TiTaGe2Si2 (F222) | GGA-PBEsol | ΔH$_f$ -0.50 eV per atom
PbHg$_2$SSe$_2$ (P3m1) | PBEsol+D3(BJ) (remark: doubtful: it includes the strain energy of another functional's geometry) | ΔH$_f$ -0.28 eV per atom
MgAsP (Pna21) | PET-OMAD-S (machine-learned potential) | ΔH$_f$ -0.27 eV per atom
RuTeSe (P2/m) | optB88-vdW (remark: doubtful: it includes the strain energy of another functional's geometry) | ΔH$_f$ -0.28 eV per atom
Sc2SiS (R-3m) | SevenNet-l3i5 (machine-learned potential) | ΔH$_f$ -1.30 eV per atom
Sc$_5$SeO$_4$ (R$\bar{3}$m) | HSE06 | ΔH$_f$ -2.58 eV per atom
Ta$_2$ZrS$_2$Se$_4$ (P3m1) | rev-vdW-DF2 | ΔH$_f$ -1.03 eV per atom
NbWRe$_2$Te$_8$ (Pmm2) | r²SCAN (remark: doubtful: it includes the strain energy of another functional's geometry) | ΔH$_f$ -0.10 eV per atom
ScAgSe$_2$ (C2/m) | optB86b-vdW (remark: doubtful: it includes the strain energy of another functional's geometry) | ΔH$_f$ -1.08 eV per atom
Ag2HgSnSTe3 (Cc) | r²SCAN | ΔH$_f$ -0.20 eV per atom
LuInSn2 (P4/nmm) | r²SCAN+rVV10+SOC (remark: doubtful: it includes the strain energy of another functional's geometry) | ΔH$_f$ -0.38 eV per atom
Zr$_2$Ni$_3$Si$_4$ (P$\bar{3}$m1) | r²SCAN | ΔH$_f$ -0.43 eV per atom
Ta$_5$CN$_4$ (R$\bar{3}$m) | MACE-MPA-0 (machine-learned potential) | ΔH$_f$ -0.89 eV per atom
La$_3$TiO (Pm$\bar{3}$m) | r²SCAN (remark: doubtful: it includes the strain energy of another functional's geometry) | ΔH$_f$ -1.07 eV per atom
Ge5S2SeTe2 (R-3m) | GGA-PBEsol | ΔH$_f$ -0.17 eV per atom
Ba2SnOS3 (Immm) | GGA-PBEsol | ΔH$_f$ -1.68 eV per atom
ordered AuI$_2$Br$_{0.5}$Cl$_{0.5}$ (Pm) | r²SCAN | ΔH$_f$ -0.19 eV per atom
Zr$_4$CoPdP$_2$ (Pm) | HSE06 (remark: doubtful: it includes the strain energy of another functional's geometry) | ΔH$_f$ -1.01 eV per atom
ZrFeCo$_4$ (F$\bar{4}$3m) | r²SCAN | ΔH$_f$ -0.17 eV per atom
PbHgSe$_2$ (P4/mmm) | GGA-PBEsol | ΔH$_f$ -0.07 eV per atom
Sc$_6$PtS$_2$ (P$\bar{6}$2m) | HSE06 (remark: doubtful: it includes the strain energy of another functional's geometry) | ΔH$_f$ -1.08 eV per atom
PbCl$_2$F (I4/mmm) | PET-MAD-S 1.6 (machine-learned potential) | ΔH$_f$ -1.40 eV per atom
ferruccite (sodium tetrafluoroborate) | GGA-PBEsol | ΔH$_f$ -2.96 eV per atom [lab value: formation enthalpy = -1843.5 kJ/mol (298 K)]
MgSiSe$_3$ (C2/c) | r²SCAN | ΔH$_f$ -0.81 eV per atom
EuGe2-type barium disilicide | HSE06 (remark: doubtful: it includes the strain energy of another functional's geometry) | ΔH$_f$ -0.37 eV per atom [lab value: BaSi2 (Pnma): formation enthalpy = -140 kJ/mol (powder, Knudsen effusion vapour pressures)]
Hg3SbI3 (Pm) | WC (remark: doubtful: it includes the strain energy of another functional's geometry) | ΔH$_f$ -0.31 eV per atom
CaAg$_2$SnSe$_4$ (I$\bar{4}$2m) | HSE06 (remark: doubtful: it includes the strain energy of another functional's geometry) | ΔH$_f$ -0.76 eV per atom
MnPt$_4$Zn (P4/mmm) | SOGGA11 (remark: not the ground state) | ΔH$_f$ -0.34 eV per atom
Nb$_4$TiSe$_8$Te$_2$ (P3m1) | PET-MAD-S 1.6 (machine-learned potential) (remark: doubtful: it includes the strain energy of another functional's geometry) | ΔH$_f$ -0.93 eV per atom
Ti$_4$InAs$_3$ (P6$_3$/mmc) | MACE-MPA-0 (machine-learned potential) | ΔH$_f$ -0.65 eV per atom
FePdP (P4/nmm) | r²SCAN-L | ΔH$_f$ -0.41 eV per atom
Cu$_2$Ag (I4/mmm) | LDA (remark: doubtful: it includes the strain energy of another functional's geometry) | ΔH$_f$ 0.09 eV per atom